DFT-HSE06 run on monoclinic Rb2NiPd2O6 (space group C2/m, No. 12) finished: calculated smallest direct gap = 2.75 eV
DFT-HSE06 run on MgMn2GaO6 (space group P1) finished: calculated smallest direct gap = 1.53 eV
r2SCAN+U run on hexagonal Co3TiO8 (space group P63mc, No. 186) finished: calculated smallest direct gap = 1.54 eV
DFT-HSE06 run on monoclinic InVO2(SeO3)2 (space group Pm, No. 6) finished: calculated smallest direct gap = 3.19 eV, calculated SOC-corrected band gap = 3.19 eV
DFT-HSE06 run on cubic ZnSc2Se4 (space group Fd-3m, No. 227) finished: calculated smallest direct gap = 1.01 eV, calculated SOC-corrected band gap = 0.85 eV, calculated lowest direct energy gap with spin–orbit effects = 0.85 eV; vs measured: band gap 1.35 eV (powder, diffuse reflectance), band gap 1.33 eV (powder, band-to-band photoluminescence peak)
DFT-HSE06 run on monoclinic ZnFe3(P2O7)2 (space group P21/c, No. 14) finished: calculated smallest direct gap = 3.22 eV
DFT-HSE06 run on orthorhombic YSe2 (space group Immm, No. 71) finished: calculated smallest direct gap = 1.49 eV, calculated SOC-corrected band gap = 0.89 eV
DFT-HSE06 run on monoclinic CsSbSiS4 (space group P21/m, No. 11) finished: calculated smallest direct gap = 2.64 eV, calculated SOC-corrected band gap = 2.49 eV, calculated lowest direct energy gap with spin–orbit effects = 2.61 eV
DFT-HSE06 run on trigonal NaPbAlF6 (space group P-31c, No. 163) finished: calculated smallest direct gap = 6.70 eV, calculated SOC-corrected band gap = 6.09 eV, calculated lowest direct energy gap with spin–orbit effects = 6.11 eV
r2SCAN+U run on RaNiOsO6 (space group P312) finished: calculated smallest direct gap = 0.55 eV, calculated SOC-corrected band gap = 0.50 eV
DFT-HSE06 run on monoclinic LuCu2O4 (space group C2/c, No. 15) finished: calculated smallest direct gap = 1.88 eV
DFT-HSE06 run on monoclinic Cs3Y2BiSe6 (space group C2/m, No. 12) finished: calculated smallest direct gap = 3.36 eV, calculated SOC-corrected band gap = 2.61 eV, calculated lowest direct energy gap with spin–orbit effects = 2.61 eV
DFT-HSE06 run on USe2O7 (space group P-1) finished: calculated smallest direct gap = 4.24 eV, calculated SOC-corrected band gap = 3.97 eV, calculated lowest direct energy gap with spin–orbit effects = 3.97 eV
DFT-r2SCAN run on monoclinic Y2O(CN2)2 (space group C2/c, No. 15) finished: calculated smallest direct gap = 4.08 eV
DFT-HSE06 run on rhombohedral ScNb6Cl18 (space group R-3, No. 148) finished: calculated smallest direct gap = 1.38 eV
DFT-HSE06 run on monoclinic UCI (space group C2/m, No. 12) finished: calculated smallest direct gap = 0.39 eV
r2SCAN+rVV10 run on monoclinic C12H8N2O4S2 (space group C2/c, No. 15) finished: calculated smallest direct gap = 2.39 eV
DFT-HSE06 run on tetragonal LaSmCr2O8 (space group I-4m2, No. 119) (remark: 4f levels left out) finished: calculated smallest direct gap = 2.20 eV
DFT-HSE06 run on cubic Mg2Ge finished: calculated smallest direct gap = 1.75 eV, calculated SOC-corrected band gap = 0.44 eV; vs measured: smallest direct gap 1.64 eV (antifluorite, E0 transition at k = 0, tentative assignment, electroreflectance), band gap 0.57 eV (optical indirect gap)
DFT-HSE06 run on triclinic CuSn(SO4)2 (space group P-1, No. 2) finished: calculated smallest direct gap = 3.96 eV, calculated SOC-corrected band gap = 3.88 eV
DFT-HSE06 run on orthorhombic Ra2CrF6 (space group Cmce, No. 64) finished: calculated smallest direct gap = 3.85 eV, calculated SOC-corrected band gap = 3.74 eV
r2SCAN+rVV10 run on tetragonal K4InBr4Cl (space group I4/m, No. 87) finished: calculated smallest direct gap = 3.37 eV
DFT-HSE06 run on monoclinic SrMg3GeN4 (space group Cm, No. 8) finished: calculated smallest direct gap = 2.45 eV, calculated SOC-corrected band gap = 2.42 eV
DFT-HSE06 run on Sc(NH3)2Cl3 (space group P-1) finished: calculated smallest direct gap = 5.52 eV, calculated SOC-corrected band gap = 5.50 eV
DFT-HSE06 run on orthorhombic BeAsH (space group Pmc21, No. 26) finished: calculated smallest direct gap = 1.83 eV, calculated SOC-corrected band gap = 0.83 eV
DFT-HSE06 run on Ra2SbCl (space group R-3m) finished: calculated smallest direct gap = 1.62 eV, calculated SOC-corrected band gap = 1.38 eV, calculated lowest direct energy gap with spin–orbit effects = 1.52 eV
DFT-HSE06 run on LiSr2CuP2 (space group P-6m2) finished: calculated smallest direct gap = 1.49 eV, calculated SOC-corrected band gap = 1.32 eV
DFT-HSE06 run on perovskite CuSeO3 (space group Pnma, No. 62) finished: calculated smallest direct gap = 3.54 eV
DFT-HSE06 run on tetragonal NaLuCr2O8 (space group I-4m2, No. 119) finished: calculated smallest direct gap = 3.45 eV, calculated SOC-corrected band gap = 3.45 eV
DFT-HSE06 run on monoclinic C4H2O4Pb (space group P21/c, No. 14) finished: calculated smallest direct gap = 4.41 eV, calculated SOC-corrected band gap = 4.30 eV, calculated lowest direct energy gap with spin–orbit effects = 4.30 eV
DFT-HSE06 run on trigonal Ba4LaTiNb3O15 (space group P3m1, No. 156) finished: calculated smallest direct gap = 4.20 eV, calculated SOC-corrected band gap = 4.15 eV
DFT-HSE06 run on SrBiCuS3 (space group P21/m) finished: calculated smallest direct gap = 1.88 eV, calculated SOC-corrected band gap = 1.20 eV, calculated lowest direct energy gap with spin–orbit effects = 1.21 eV